According to PBE, KSi₂P₃ in C2/c, #15 has a volume per atom of 23.1 Å³ per atom. Experimentally, it has a volume of 22.44 Å³/atom (296 K, diffraction).
According to BEEF-vdW, monoclinic Na₃AlF₆ has a volume per atom of 12.5 Å³ per atom. In the lab, Na3AlF6 (P21/c) shows a volume of 11.79 Å³/atom (295 K, diffraction).
According to SCAN, Ba₄Ag₃Ge₂₀ in Pm3̄n, #223 has a volume per atom of 23.5 Å³ per atom. In experiments on Ba4Ag3Ge20 (Pm-3n), the volume is 23.59 Å³/atom (diffraction).
According to PBE, cubic perovskite KTaO₃ has a volume per atom of 13.0 Å³ per atom. As measured, KTaO3 (Pm-3m) has a volume of 12.69 Å³/atom (298 K, diffraction).
According to r2SCAN, vacancy-ordered double perovskite Cs₂SnI₆ has a volume per atom of 46.1 Å³ per atom. Experiment gives it a volume of 43.67 Å³/atom (293 K, diffraction).
According to revPBE, NaSb in P2₁/c, #14 has a volume per atom of 31.9 Å³ per atom. Experiment gives it a volume of 29.80 Å³/atom (diffraction).
According to PBEsol, monoclinic GeP has a volume per atom of 19.6 Å³ per atom. Experiment gives it a volume of 20.75 Å³/atom (90 K, diffraction).
At the r2SCAN+D3 level, GdPdBi in F4̄3m, #216 shows a volume per atom of 24.9 Å³ per atom.